compound; space group; case; theory; remark; result; lab value
RbLiNb2O6; R3, rhombohedral; in the KLiNb2O6 lattice; GGA-PBE; -; "avg. NN distance r_NN 1.989 Å; average of the 6 shortest interatomic distances from the Rb site 2.817 Å"; -
HgZnS2; Cm, monoclinic; under uniaxial strain of +3% in the [010] direction, other dimensions fixed; r2SCAN meta-GGA; -; "avg. NN distance r_NN 2.429 Å; minimum distance from Hg to its nearest neighbors 2.531 Å; distance from Hg to its farthest first-shell neighbor 2.582 Å"; -
BiO2; P42/mnm, tetragonal; starting space group Imma; MACE-MPA-0 (machine-learned potential); -; enthalpy of formation -1.2 eV per atom; -
VMoN2; P-3m1, trigonal; (0001) biaxial strain, ε = -2.4%; GGA-PBEsol; -; "lattice parameter a 2.716 Å; c-axis length 5.506 Å; mass per unit volume 8.259 g/cm3; avg. NN distance r_NN 2.060 Å; minimum distance from N to its nearest neighbors 2.033 Å; distance from N to its farthest first-shell neighbor 2.141 Å"; -
GaAlBN3; P3m1; at 7.5 GPa; GGA-PBEsol; -; volume strain ε_V -3.107 %; -
TaSbO5; Pmc21, orthorhombic; -; MACE-MPA-0+D3(BJ) (machine-learned potential); doubtful; bulk modulus B 189 GPa; -
CsCu2Cl3; Cmcm, orthorhombic; (001) biaxial strain, ε = +0.8%; r2SCAN meta-GGA; doubtful; orientationally averaged effective hole mass (harmonic average) 4.126 m_e; -
Hf2TiNbN4; R3m, rhombohedral; (0001) biaxial strain, ε = -1%; GGA-PBE; -; near-Fermi-level density of states (DOS, window half-width ≈ 0.2 eV) 0.350 states/eV per atom; -
rutile HfO2; P42/mnm; -; HSE06@PBE; -; calculated lowest direct band-gap energy E_dir 5.768 eV; HfO2 (monoclinic, P21/c): smallest direct gap 5.61 eV (powder, 300 K, diffuse reflectance)
K5LiSe3; P-62m, hexagonal; -; DFT-LDA; -; calculated energy band gap 1.2 eV; -
OsSi; Pm-3m; -; DFT-LDA; doubtful; near-Fermi-level density of states (DOS, window half-width ≈ 0.2 eV) 0.143 states/eV per atom; -
PdCo2NiO4; P2/m, monoclinic; -; GGA-PBE; doubtful; near-Fermi-level density of states (DOS, window half-width ≈ 0.2 eV) 0.290 states/eV per atom; -